Computed values

Task: estimate the HSE result for monoclinic magnesium orthogermanate (Mg2GeO4) (C2/m, no. 12) (in the Mg2SnO4 lattice) (remark: doubtful: a control may not isolate what it is meant to, or may not be quite as described).
Answer: conduction-band effective mass 0.34 m0

Task: estimate the GGA-PBEsol result for Hf3Co2Ru2Si5 (Pmm2) (on the lattice of Hf3Co2Ni2Si5).
Answer: electronic DOS in a window of about ±0.4 eV centered on the Fermi energy 0.469 states/eV per atom

Q: What does r2SCAN+D3(BJ) give for orthorhombic C2N2O (Cmce, no. 64)?
A: The formation energy from the elements is 0.48 eV/atom.

Task: estimate the GGA-PBEsol result for rhombohedral BePb3Te3S (R3m, no. 160).
Answer: formation energy from the elements -0.24 eV/atom

Q: What does GGA-PBEsol give for hexagonal Mg6MnAs2 (P-62m, no. 189)?
A: The volume is 19.7 Å³ per atom.

Task: estimate the MN15-L result for monoclinic WTi2O6 (C2, no. 5).
Answer: net magnetization 0.22 μ_B/atom

Q: What does PBEsol+DMFT give for tetragonal VRh (P4/mmm, no. 123) (P = 12 GPa)?
A: The computed band gap is 0.00 eV.

Q: What does rev-vdW-DF2 give for orthorhombic ordered In0.25Al0.75P0.75As0.25 (Pmm2, no. 25)?
A: The computed smallest valence-to-conduction band gap at the same k-point is 1.592 eV.

Task: estimate the r2SCAN+D3(BJ) result for triclinic SnSeTe (P1, no. 1) (remark: doubtful: it includes the strain energy of another functional's geometry).
Answer: formation energy from the elements -0.22 eV/atom

Q: What does PET-OMat-S (machine-learned potential) give for tetragonal SrNiIrSn2 (P4/nmm, no. 129)?
A: The formation energy from the elements is -0.43 eV/atom.

Task: estimate the r2SCAN+SOC result for tetragonal Ba4Ga (I4/m, no. 87).
Answer: formation energy from the elements -0.21 eV/atom

Q: What does SevenNet-l3i5 (machine-learned potential) give for MgAl2SiO6 (R3)?
A: The softest optical mode frequency at q = 0 (negative if unstable) is 267.3 cm-1.

Task: estimate the PBEsol+D3(BJ)-ATM result for tetragonal PuAl (P4/mmm, no. 123).
Answer: formation energy from the elements -0.26 eV/atom

Q: What does GGA-PBEsol give for rhombohedral sodium bismuth sulfide (NaBiS2) (R3m, no. 160)?
A: The computed smallest valence-to-conduction band gap at the same k-point is 1.523 eV.
Experiment gives NaBiS2 (alloy, Fm-3m) a band gap of 1.4 eV (nanostructure, optical absorption).

Q: What does r²SCAN give for tetragonal ordered AlP0.2Sb0.8 (I-4, no. 82)?
A: The computed smallest valence-to-conduction band gap at the same k-point is 1.851 eV.

Q: What does r²SCAN give for rhombohedral MoCo3 (R-3m, no. 166) (in the TaCo3 lattice)?
A: The electronic DOS in a window of about ±0.4 eV centered on the Fermi energy is 0.769 states/eV per atom, the spin polarization near the Fermi level is 1.68 % and the largest single-site spin moment (m_max) is 0.968 μB.

Task: estimate the vdW-DF2 result for trigonal ordered Hg0.5Zn0.5Te (P3m1, no. 156).
Answer: formation energy from the elements -0.21 eV/atom

Q: What does GGA-PBEsol give for Mg4WTe3O16 (C2) (-2% biaxial strain in the (001) plane)?
A: The volume is 10.7 Å³ per atom.

Q: What does HSE12 give for Na2PdBr6 (R-3)?
A: The computed band gap is 1.88 eV.

Task: estimate the MACE-MPA-0 (machine-learned potential) result for SrMnF6 (P312).
Answer: softest optical mode frequency at q = 0 (negative if unstable) 46.31 cm-1

Q: What does GFN1-xTB (tight binding) give for In4AlP5 (I-4m2)?
A: The isotropic shear modulus μ (Hill approximation) is 26.72 GPa, the E_Hill is 71.04 GPa, the second-order elastic constant C11 is 111.1 GPa, the second-order elastic constant C12 is 41.75 GPa, the second-order elastic constant C13 is 57.42 GPa and the second-order elastic constant C33 is 88.78 GPa.

Task: estimate the r²SCAN result for tetragonal CoPt3 (P4/nmm, no. 129) (remark: doubtful).
Answer: compression modulus 253 GPa

Q: What does MACE-MPA-0 (machine-learned potential) give for trigonal ordered Ga1.5Al1.5N2Sb (P3m1, no. 156)?
A: The volume is 16.3 Å³ per atom.

Q: What does r²SCAN give for wurtzite InN (P63mc) (+1.12% shear strain between [1-100] and [11-20])?
A: The strain-induced change in total energy is 0.346 meV/atom and the shearing stress (τ) is 0.633 GPa.